Computed values

Within HSE, InGa$_5$As$_6$ in P3m1 is found to have a calculated electronic band gap of 0.84 eV.
Cu2ZnSnS3Se in P1 (+2% uniaxial strain along [010]) was studied in vdW-DF3-opt1 (remark: doubtful: the gap is so narrow that the bands may be crossed or inverted), where its calculated electronic band gap equals 0.03 eV.
Within HSEsol, Rh$_5$Cd in P4/mmm (ε_[110] = +1.2%, uniaxial) is found to have a calculated electronic band gap of 0.00 eV.
SrBeAsH in P3m1 was studied in HISS+SOC, where its calculated electronic band gap equals 2.44 eV.
Within HSE, YSc2InN4 in P4mm is found to have a calculated electronic band gap of 1.45 eV.
Within DD-r2SCANH, Sr2ScSbO6 in I4/m (+0.8% biaxial strain in the (110) plane) is found to have a calculated electronic band gap of 6.75 eV.
Within HSEsol+SOC, Sc$_5$Ni$_3$ in P4/mmm is found to have a calculated electronic band gap of 0.00 eV.
Mg$_2$SiO$_4$ (dimagnesium silicate) in Cmc2$_1$ (under biaxial strain of +1.2% in the (001) plane) was studied in DFT-LDA, where its calculated electronic band gap equals 4.63 eV. Measurements on unstrained Mg2SiO4 (forsterite, Pnma) find a band gap of 7.8 eV.
AgMnO$_2$ in C2/m (under biaxial strain of +1% in the (100) plane) was studied in mBEEF (remark: not the ground state), where its calculated electronic band gap equals 0.22 eV. Experiment gives unstrained AgMnO2 (C2/m) a band gap of 1.43 eV (powder, indirect optical transition).
Within HSE, Ti$_2$PdAg in Fm$\bar{3}$m (in the Sc$_2$PdAg lattice) is found to have a calculated electronic band gap of 0.00 eV.
Within HSE, NbMo$_5$Pt$_2$ in P$\bar{4}$m2 is found to have a calculated electronic band gap of 0.00 eV.
Within HSE, LaAl$_2$Si$_2$ in P$\bar{3}$m1 (under biaxial strain of +3% in the (0001) plane) is found to have a calculated electronic band gap of 0.00 eV.
GaAl3P3Sb in Amm2 was studied in M05-2X, where its calculated electronic band gap equals 3.02 eV.
Within DD-r2SCANH, SrCaMgPBi in Cmc21 is found to have a calculated electronic band gap of 1.58 eV.
RuSi (ruthenium monosilicide) in R$\bar{3}$m was studied in GGA-PBEsol, where its calculated electronic band gap equals 0.00 eV. As measured, RuSi (P213) has a band gap of 0.26 eV (electrical transport).
Hf$_2$VCN$_2$ in Cm was studied in HSE, where its calculated electronic band gap equals 0.00 eV.